| Formula | Symmetry | System | Functional | Remark | Result | experiment |
|---|---|---|---|---|---|---|
| Ge3Si13 | Cm | +0.8% biaxial strain in the (001) plane | DFT-PBE | - | lattice constant a 13.05 Å; lattice constant b 3.940 Å; lattice constant c 13.48 Å; density 2.838 g/cm³; mean distance to the nearest neighbour 2.385 Å; shortest distance from Ge to its first shell of neighbours 2.422 Å | - |
| matlockite PbFCl | - | under uniaxial strain of -1.5% in the [001] direction | DFT-PBEsol | - | volume 19.8 Å³ per atom | unstrained PbFCl (P4/nmm): volume = 20.31 Å³/atom (diffraction) |
| tetragonal Pb$_3$ZrHf$_2$O$_9$ | No. 123 | - | DFT-PBEsol | - | density 9.563 g/cm³; mean distance to the nearest neighbour 2.232 Å; lattice constant a 4.126 Å; lattice constant c 12.38 Å; mean distance from the Pb site to its 12 nearest neighbours 2.918 Å | - |
| moganite (silica) | - | under uniaxial strain of +2% in the [001] direction | mBJ | - | calculated smallest direct gap 8.656 eV | unstrained SiO2 (P42/mnm): optical gap = 8.75 eV (single crystal, 290 K, optical absorption threshold) |
| PdIn | Pm-3m | - | DFT-PBE | - | elastic constant C44 44.54 GPa; Poisson's ratio (Hill average) 0.387; longitudinal speed of sound in a polycrystal 3.844 km/s; transverse speed of sound in a polycrystal 1.654 km/s; elastic Debye temperature 212.3 K | - |
| alpha′-CoFe | - | under biaxial strain of +2% in the (001) plane, other dimensions fixed | DFT-PBE | - | density of states within about 0.2 eV of the Fermi level 0.701 states/eV per atom; mean Fermi velocity 3.913 10⁵ m/s; spin polarisation near the Fermi level -54.55 %; largest spin moment on one atom 2.818 μB; energy relative to the unstrained cell 11.48 meV/atom; mean in-plane stress, positive in tension 7.952 GPa | unstrained CoFe (Pm-3m): ordered moment = 2.9 μB (for Fe, ordered alloy, neutron diffraction and magnetometer) |
| hexagonal LaMn$_2$Co$_3$ | No. 191 | - | MACE-MPA-0 (machine-learned potential) | - | elastic constant C44 45.23 GPa; Poisson's ratio (Hill average) 0.321; longitudinal speed of sound in a polycrystal 4.683 km/s; transverse speed of sound in a polycrystal 2.406 km/s; elastic Debye temperature 323.5 K | - |
| CuAu-ordered Ga2PAs | P-4m2 | - | DFT-r2SCAN | - | calculated band gap 1.53 eV | Ga2PAs (alloy, F-43m): band gap = 2.0 eV (300 K) |
| trigonal CdBe$_5$Se$_6$ | No. 156 | - | DFT-PBEsol | - | calculated smallest direct gap 1.421 eV | - |
| tetragonal Fe$_2$CoMn | No. 123 | - | rVV10 | - | net moment 1.79 μB per atom | - |
| ScB2Sb3 | P-6m2 | on the lattice of AlB2Sb3 | PBE+D3(BJ) | - | density of states within about 0.4 eV of the Fermi level 0.498 states/eV per atom | - |
| cubic ReRhPdSn | No. 216 | under 15 GPa pressure | PET-OMat-S (machine-learned potential) | - | volume 15.3 Å³ per atom | - |
| MoW3S8 | R3m | -1.5% biaxial strain in the (0001) plane | GLLB-SC | - | calculated band gap 1.38 eV | Mo0.25W0.75S2 (R3m): optical gap = 1.9 eV (nanostructure, 1 layer, 295 K, reflectance contrast) |
| SiGe | R-3m | - | DFT-PBEsol | - | mean electron mass 0.26 electron masses | - |
| TiSSe | P3m1 | on the lattice of ZrSSe | PBE+D3(BJ) | - | bulk modulus 14 GPa | - |
| monoclinic GaAlO$_3$ | No. 8 | uniaxial [100] strain of +4.5%, laterally clamped | GLLB-SC | doubtful | hole mass (harmonic mean over directions) 6.601 m_e | - |